Q: What does DFT-HSE06 give for PtCo₂Fe (I4̄m2) (remark: doubtful: it includes the strain energy of another functional's geometry)?
A: The ΔEf is -0.3 eV/atom.

Q: What does r2SCAN+rVV10 give for a substitutional zinc impurity at the nickel site (site 7 of 7) in Ni₇IrGeSi₇ (Pm) (on 1 of 14 sublattice sites)?
A: The substitution energy is 1.8 eV.

Task: estimate the r2SCAN+SOC result for the Pt₃SrSi₂(101̄0) surface (P6₃/mmc) (10.9 Å thin film).
Answer: E_vac − EF 4.3 eV

Q: What does DFT-r2SCAN give for the (110) surface of FeCoGaSi (F-43m) (3.9 Å film)?
A: The magnetic moment per atom is 0.8 μB/atom.

Task: estimate the r2SCAN+D3(BJ) result for the (11-20) surface of Ga5N2As2Sb (R3m) (5.6 Å film).
Answer: ionization potential 5.1 eV

Task: estimate the DFT-HSE06 result for the AlIn₂As₃(110) surface (Cmc2₁) (12.4 Å thin film).
Answer: average nearest-neighbour interatomic distance 2.504 Å, film thickness (nucleus to nucleus) 11.95 Å and minimum interatomic distance 2.405 Å

Q: What does DFT-r2SCAN give for AlPt₂Ti (P4/mmm) (biaxially strained by -1% in the (001) plane)?
A: The average DOS within approximately ±0.4 eV of the Fermi level is 0.597 states/eV per atom.

Q: What does PET-MAD-S 1.6 (machine-learned potential) give for the L12 Pt₃Zr(111) surface (6.9 Å thin film)?
A: The surface energy σ is 2.0 J m-2.

Q: What does DFT-r2SCAN give for a substitutional palladium impurity at the tantalum site in Ta₂Zn₃O₈ (C2/c) (on 1 of 4 sublattice sites)?
A: The calculated largest eigenvalue gap in the neighborhood of the Fermi level is 1.768 eV and the calculated gap between the highest occupied and lowest unoccupied levels is 0.127 eV.
In the lab, undoped Ta2Zn3O8 (C2/c) shows a band gap of 4.5 eV (powder, UV-Vis diffuse reflectance).

Q: What does optB88-vdW give for a substitutional scandium impurity at the tantalum site in α-tantalum hemicarbide (on 1 of 18 sublattice sites)?
A: The average DOS within approximately ±0.4 eV of the Fermi level is 0.360 states/eV per atom.

Q: What does SevenNet-0 (machine-learned potential) give for the alpha-gallium fluoride(101̄0) surface (5.8 Å thin film)?
A: The surface energy σ is 0.5 J m-2.

Task: estimate the DFT-PBEsol result for In₂AuNa₃ (Fd3̄m).
Answer: average DOS within approximately ±0.4 eV of the Fermi level 0.345 states/eV per atom

Task: estimate the SevenNet-0 (machine-learned potential) result for SnZr₄PN₂ (P6̄m2).
Answer: elastic tensor component C44 67.91 GPa, Hill-averaged Poisson ratio 0.338, polycrystalline P-wave velocity 5.745 km s⁻¹, transverse acoustic velocity vT in polycrystalline form 2.844 km s⁻¹ and ΘD (elastic) 373.4 K

Q: What does DFT (LDA) give for Cu substituting for Ir (11-fold site) in Ir3Si2 (P-3m1) (1 in 18)?
A: The average DOS within approximately ±0.4 eV of the Fermi level is 0.235 states/eV per atom.

Q: What does HLE17 give for a substitutional germanium impurity at the phosphorus site (site 1 of 2) in MgSb₂P₂O₁₀ (P1) (on 1 of 6 sublattice sites)?
A: The total spin moment per cell is 1.018 Bohr magnetons and the largest local magnetic moment (spin contribution) is 0.267 Bohr magnetons.

Task: estimate the DFT-HSE06 result for the Pd₄RhCa₅(110) surface (P4/mmm) (7.4 Å thin film).
Answer: E_vac − EF 3.3 eV

Q: What does r2SCAN+D3(BJ)-ATM give for a substitutional selenium impurity at the iodine site in Sr₂RbO₆I (R3̄) (on 1 of 4 sublattice sites) (remark: doubtful: it includes the strain energy of another functional's geometry)?
A: The substitution energy is 1.2 eV.

Task: estimate the PBEsol+DMFT result for Co₄HgCu₃S₈ (R3̄m).
Answer: long-time d-shell moment in the paramagnet (maximum over sites) 0.186 Bohr magnetons, largest instantaneous d-shell magnetic moment 1.302 Bohr magnetons and quasiparticle mass enhancement 1/Z 1.269

Task: estimate the BEEF-vdW result for FeZr₃Si₃ (C2/m).
Answer: average DOS within approximately ±0.4 eV of the Fermi level 0.542 states/eV per atom

Q: What does DFT-PBEsol give for Zr3Ti3CoSeS (P-6)?
A: The average DOS within approximately ±0.4 eV of the Fermi level is 0.822 states/eV per atom, the modulus of rigidity (Hill average) is 81.44 GPa, the Young's modulus (Voigt–Reuss–Hill average) is 206.8 GPa, the largest normal-mode wavenumber at the simulation cell's Brillouin-zone center is 301.5 1/cm, the ΔE_mix vs. P6̄2m Zr₃Ti₃CoSe₂ and P6̄2m Zr₃Ti₃CoS₂ is -0.134 meV atom⁻¹ and the Hill-averaged Poisson ratio is 0.270.

Task: estimate the WC result for a neutral Cu vacancy in TiRhCu2 (P4/mmm) (32-atom cell).
Answer: average DOS within approximately ±0.4 eV of the Fermi level 0.865 states/eV per atom

Task: estimate the DFT-PBEsol result for a substitutional indium impurity at the gold site in Al₃AuSc₂ (R3̄m) (on 1 of 8 sublattice sites).
Answer: average DOS within approximately ±0.4 eV of the Fermi level 0.704 states/eV per atom

Task: estimate the DFT-PBEsol result for a neutral vacancy on the tungsten sublattice in ZnPt₆W (P4/mmm) (32-atom supercell).
Answer: average DOS within approximately ±0.4 eV of the Fermi level 0.587 states/eV per atom

Task: estimate the DFT-PBEsol result for the Ti₂Zr₂CN₃(112̄0) surface (R3m) (7.8 Å thin film).
Answer: E_vac − EF 3.0 eV

Task: estimate the DFT (LDA) result for a substitutional bromine impurity at the tellurium site in La₃Te₂S (P3̄m1) (on 1 of 8 sublattice sites) (remark: doubtful: it includes the strain energy of another functional's geometry).
Answer: substitution energy -0.1 eV

Q: What does WC give for MoN (molybdenum mononitride) (P6₃/mmc)?
A: The average DOS within approximately ±0.4 eV of the Fermi level is 0.419 states/eV per atom.

Task: estimate the PBEsol+DMFT result for a neutral vacancy on the manganese sublattice in MnLaGe (P4/nmm) (24-atom supercell).
Answer: long-time d-shell moment in the paramagnet (maximum over sites) 2.735 Bohr magnetons and largest instantaneous d-shell magnetic moment 3.117 Bohr magnetons

Task: estimate the DFT-PBEsol result for a slab model of the (010) surface of SiS₂ (silicon disulfide) (roughly 12 Å in thickness, outermost S sites occupied by Se).
Answer: electron affinity 4.0 eV

Q: What does PET-OMat-S (machine-learned potential) give for FeCo4 (I4/m)?
A: The cell volume per atom is 11 Å3/atom.

Q: What does DFT-r2SCAN give for a neutral vacancy on the copper sublattice (site 2 of 5) in Cu₇Ni (P2/m) (32-atom supercell)?
A: The average outward displacement of the defect's nearest neighbors is -0.025 Å and the maximum host-atom displacement is 0.040 Å.

Q: What does DFT-HSE06 give for Co₃Si (I4/mcm)?
A: The average DOS within approximately ±0.2 eV of the Fermi level is 0.248 states/eV per atom, the spin polarization near the Fermi level is -12.82 % and the largest local magnetic moment (spin contribution) is 1.785 Bohr magnetons.

Q: What does r2SCAN+D3(BJ) give for the OsK₂Cs₂O₄(010) surface (C2/m) (12.8 Å thin film) (remark: doubtful: it includes the strain energy of another functional's geometry)?
A: The surface energy σ is 0.6 J m-2.